Calculated properties

PBEsol run on AlBSb2 (P3m1) finished: density of states within about 0.2 eV of the Fermi energy = 0.110 states/eV per atom
PBE run on InNi2Sb (Pmn21) (remark: doubtful: the k-mesh, or the interpolation on it, may be too coarse) finished: density of states within about 0.2 eV of the Fermi energy = 0.383 states/eV per atom
r2SCAN run on BFe2Sb (P21), ε_biax = +0.75% in the (001) plane finished: density of states within about 0.2 eV of the Fermi energy = 0.440 states/eV per atom, electron spin polarization in an energy window around E_F = -42.89 %, max. atomic spin moment m_s = 2.643 Bohr magnetons
GFN1-xTB (tight binding) run on CGe3 (P3m1), -1.6% uniaxial strain parallel to [11-20] finished: density of states within about 0.2 eV of the Fermi energy = 0.098 states/eV per atom, total energy per atom referenced to zero strain = 1.405 meV/atom, uniaxial stress σ (positive in tension) = -1.359 GPa
LDA run on Hg3Sb (Pmm2), fixed Ag3Sb cell finished: density of states within about 0.2 eV of the Fermi energy = 0.383 states/eV per atom, Fermi velocity averaged over the Fermi surface = 10.17 10⁵ m/s
PBEsol+D3(BJ) run on In2AlN2Sb (P3m1) finished: density of states within about 0.2 eV of the Fermi energy = 0.223 states/eV per atom
RPBE run on AlGa3Hf4 (Pmmm) finished: density of states within about 0.2 eV of the Fermi energy = 0.728 states/eV per atom
r2SCAN run on fluorite-type Al2Cu (Fm-3m) finished: density of states within about 0.2 eV of the Fermi energy = 0.269 states/eV per atom, Fermi velocity averaged over the Fermi surface = 11.88 10⁵ m/s, G_H = 63.73 GPa, Hill-averaged Young's modulus = 159.4 GPa, c11 = 179.2 GPa, c12 = 70.35 GPa [experiment: Al2Cu (I4/mcm): shear modulus 41.4 GPa (4.2 K, ultrasonic pulse-echo); Al2Cu (body-centred tetragonal, I4/mcm): Young's modulus 105 GPa]